First-principles data

| crystal | space group | case | method | V/N [Å³/atom] | lab value |
|---|---|---|---|---|---|
| BeTe | F-43m | - | revTPSS | 22.5 | - |
| beta-cristobalite SiO2 | I-42d | - | r2SCAN | 15.0 | SiO2 (P3221): volume 12.55 Å³/atom (diffraction) |
| antifluorite Be2C | - | P = 10 GPa | PBEsol | 6.4 | Be2C (Fm-3m) at ambient pressure: volume 6.77 Å³/atom (diffraction) |
| β-H2CdO2 | - | (0001)-plane biaxial strain: -0.8% | LDA | 9.1 | unstrained H2CdO2 (Cm): volume 9.85 Å³/atom (diffraction) |